[HSE06 hybrid DFT] cubic BaF2 (Fm-3m), (111) surface, 14.5 Å film: theoretical smallest direct gap = 7.783 eV [experiment: bulk BaF2 (Fm-3m): smallest direct gap = 11.0 eV (far-UV reflectance)]
[WC] rutile TiO2: theoretical smallest direct gap = 1.730 eV [experiment: smallest direct gap = 3.2 eV (rutile)]
[DFT (PBEsol)] orthorhombic Pb2OFCl (Cmme, #67), (110) slab, 5.3 Å thick: theoretical smallest direct gap = 2.990 eV
[HSE06 hybrid DFT] alpha-PbO2-type SnO2, (010) slab, 11.7 Å thick: theoretical smallest direct gap = 2.534 eV [experiment: SnO2 (Pbcn): band gap = 3.74 eV (film, optical transmission)]
[HSE06@PBE] orthorhombic MoWSe4 (Pmma, #51), sheet, layer count 2: theoretical smallest direct gap = 1.784 eV [experiment: bulk MoWSe4 (alloy, P63/mmc): smallest direct gap = 1.6 eV (80 K, reflectance)]
[PBE0@PBE] hexagonal Zn2SSe (P63mc, #186), (10-10) slab, 6.7 Å thick: theoretical smallest direct gap = 3.613 eV
[rSCAN] monoclinic AlCl3 (C2/m, #12): theoretical smallest direct gap = 5.861 eV
[HSE06@PBE] HfZrS2Se2 (Cm): theoretical smallest direct gap = 1.506 eV
[DFT-LDA] WMoS2Se2 (Pm): theoretical smallest direct gap = 1.446 eV [experiment: WMoS2Se2 (alloy, P63/mmc): optical gap = 1.74 eV (nanostructure, UV-Vis absorbance)]
[rev-vdW-DF2] hexagonal BAs (P-6m2, #187), sheet, layer count 2: theoretical smallest direct gap = 0.748 eV [experiment: bulk BAs (F-43m): smallest direct gap = 4.12 eV (298 K, ellipsometry)]
[HSE06@PBE] tetragonal SiHfO4 (P4/nbm, #125), (100) slab, 7.5 Å thick: theoretical smallest direct gap = 6.013 eV
[DFT (PBE)] SnS2 (Fd-3m), (001) surface, 5.3 Å film: theoretical smallest direct gap = 1.260 eV [experiment: bulk SnS2 (CdI2 type (C6), P-3m1): smallest direct gap = 2.88 eV (direct transition, optical absorption)]
[DFT (PBE)] hexagonal Ba2RbPCl2 (P-6m2, #187), (11-20) slab, 8.9 Å thick: theoretical smallest direct gap = 0.887 eV
[HSE06@PBE] CdI2-type GeI2 (P-3m1, #164): theoretical smallest direct gap = 2.605 eV [experiment: band gap = 2.59 eV (optical measurement)]
[DFT-LDA] Ta3N5 (Cmcm), (001) surface, 5.2 Å film: theoretical smallest direct gap = 0.789 eV
[r2SCAN meta-GGA] PtPdS2, (100) film, ~9 Å thick ({101} of the parent tetragonal lattice): theoretical smallest direct gap = 0.566 eV
[HSE06 hybrid DFT] trigonal In2SeS (P-3m1, #164), sheet, layer count 2: theoretical smallest direct gap = 2.086 eV
[DFT (PBEsol)] rocksalt BaTe: theoretical smallest direct gap = 1.785 eV
[HSE06@PBE] hexagonal GaInO3 (P63/mmc, #194): theoretical smallest direct gap = 3.411 eV [experiment: GaInO3 (β-Ga2O3 type, C2/m): band gap = 3.3 eV (approximate)]
[HSE06@PBE] β-Y2Si2O7, (110) slab, 5.4 Å thick: theoretical smallest direct gap = 5.376 eV
[DFT (PBE)] hexagonal diamond Sn, (10-10) slab, 8.0 Å slab, dangling bonds saturated with H: theoretical smallest direct gap = 0.363 eV [experiment: bulk Sn (α (gray tin), Fd-3m): band gap = 0.0 eV (zero-gap)]
[optB88-vdW] monoclinic BiSb3Se2Te4 (Cm, #8), sheet, layer count 2: theoretical smallest direct gap = 0.539 eV
[HSE06@PBE] HfZrS4 (P21/c), (010) surface, 9.4 Å film: theoretical smallest direct gap = 1.836 eV
[PBE+D3(BJ)] rhombohedral MoSeTe (R3m, #160), sheet, 1 ML: theoretical smallest direct gap = 1.390 eV
[r2SCAN meta-GGA] orthorhombic VTlO3 (Pbcm, #57): theoretical smallest direct gap = 3.154 eV
[HSE06@PBE] trigonal PtNa2C2 (P-3m1, #164), (11-20) slab, 4.5 Å thick: theoretical smallest direct gap = 1.563 eV
[HSE06 hybrid DFT] alpha-GeSe (Pnma), sheet, 1 layer: theoretical smallest direct gap = 1.520 eV [experiment: GeSe (Pnma): smallest direct gap = 1.52 eV (nanostructure, 4 layers, diffuse reflectance)]
[r2SCAN meta-GGA] β-Zn2BaAs2 (I4/mmm, #139), (101) slab, 7.8 Å thick: theoretical smallest direct gap = 1.009 eV
[PBE0@PBE] monoclinic AlGaIn2As3P (Cm, #8): theoretical smallest direct gap = 1.873 eV
[HSE06@PBE] tetragonal HgTeWO6 (P-421m, #113): theoretical smallest direct gap = 3.958 eV
[HSEsol] rhombohedral Al2CS (R3m, #160), (11-20) slab, 13.8 Å thick: theoretical smallest direct gap = 1.593 eV
[MS2] hexagonal WS2 (P63/mmc, #194), sheet, layer count 2: theoretical smallest direct gap = 1.942 eV [experiment: WS2 (P63/mmc): smallest direct gap = 1.97 eV (roughly, as the A exciton's energy, at an unstated temperature, by spectroscopic ellipsometry, on exfoliated multilayer flakes)]